Calculated properties

orthorhombic SiCl3F in Pnma, no. 62 by r2SCAN+D4 -> crystallographic density Dx 1.90 g/cc, energy relative to competing phases 13 meV/atom
EuAc3O4S2 in P3m1 by the Hubbard-I limit (on PBEsol, with multiplets scaled to measurement) -> Hubbard-I lanthanide valency 3, energy to transfer an electron from the filled bands into the 4f shell 2.4 eV
monoclinic molybdenum aluminum silicide Mo2Al3Si in C2, no. 5 by GGA-PBE -> crystallographic density Dx 5.59 g/cc, energy relative to competing phases 63 meV/atom, cohesive energy per atom 4.88 eV/atom, N(EF) 0.42 per eV per atom
tetragonal cesium sodium silver chloride Cs2NaAgCl6 in I4/mmm, no. 139, spin-unpolarized by r2SCAN+rVV10 -> crystallographic density Dx 3.55 g/cc, cohesive energy per atom 2.96 eV/atom
monoclinic BaTeO3 (barium tellurite) in P21/m, no. 11 by HSE06 -> mean atomic volume 19 A^3/atom; vs lab value: volume = 18.76 Å³/atom (diffraction)
Ti2PbBi in P-6m2 by r²SCAN -> formation energy -0.2 eV/atom
Sc2MgMo3 in P63/mmc by GGA-PBE -> crystallographic density Dx 5.91 g/cc, energy relative to competing phases 119 meV/atom, cohesive energy per atom 4.68 eV/atom, N(EF) 1.24 per eV per atom
tetragonal strontium cobalt rhodium silicide Sr3Co2Rh4Si6 in I-4m2, no. 119 by r²SCAN -> formation energy -0.8 eV/atom
tetragonal sodium thallium sulfide NaTlS2 in I4/mcm, no. 140 by HSE06 -> calculated energy band gap 2.0 eV
orthorhombic VSb (vanadium monoantimonide) in Cmcm, no. 63 by r²SCAN -> shear modulus G 46 GPa, E-modulus 118 GPa
CsCl-type CsI in Pm-3m by HSE06 -> mean atomic volume 50 A^3/atom; vs lab value: volume = 47.62 Å³/atom (diffraction)
orthorhombic intermetallic MgCuGa in Amm2, no. 38 by r²SCAN -> crystallographic density Dx 5.63 g/cc, energy relative to competing phases 33 meV/atom, cohesive energy per atom 2.99 eV/atom, N(EF) 0.26 per eV per atom
Re2Al in I4/mmm by GGA-PBE -> crystallographic density Dx 15.29 g/cc, energy relative to competing phases -49 meV/atom, cohesive energy per atom 6.62 eV/atom, N(EF) 0.48 per eV per atom
orthorhombic iron tungsten chloride FeWCl7 in Ama2, no. 40 by r2SCAN+rVV10 -> mean atomic volume 26 A^3/atom
orthorhombic thallium mercury fluoride TlHgF3 in Pnma, no. 62, spin-unpolarized by r2SCAN+rVV10 -> formation energy -1.7 eV/atom
monoclinic RuReSiP in P21, no. 4 by r²SCAN -> shear modulus G 88 GPa, E-modulus 232 GPa
tetragonal hafnium vanadium arsenide HfVAs in P4/nmm, no. 129 by r²SCAN -> mean atomic volume 16 A^3/atom
Mg2FeMoO6 in R3 by r2SCAN+U -> formation energy -2.3 eV/atom
rhombohedral thallium calcium iodide TlCaI3 in R3c, no. 161 by HSEsol -> calculated direct band gap 4.50 eV, crystallographic density Dx 4.92 g/cc, energy relative to competing phases 32 meV/atom
hexagonal close-packed yttrium, spin-unpolarized by r²SCAN -> formation energy 0.0 eV/atom
tetragonal lithium magnesium chromium fluoride LiMgCrF6 in P42nm, no. 102 by r2SCAN+U -> formation energy -3.4 eV/atom
cubic Sb4Si3S12 in P-43m, no. 215 by r²SCAN -> calculated energy band gap 1.6 eV
copper cobaltite spinel by GGA-PBE -> maximum atomic magnetic moment μ_max 0.26 Bohr magnetons, Js 0.17 T, absolute spin polarisation at the Fermi level 94 %, energetic preference for ferromagnetism over the lowest-lying alternative ordering 14 meV per magnetic atom
orthorhombic hafnium vanadium phosphide HfVP in Pnma, no. 62 by r²SCAN -> crystallographic density Dx 9.71 g/cc, energy relative to competing phases -146 meV/atom, cohesive energy per atom 5.98 eV/atom, N(EF) 0.42 per eV per atom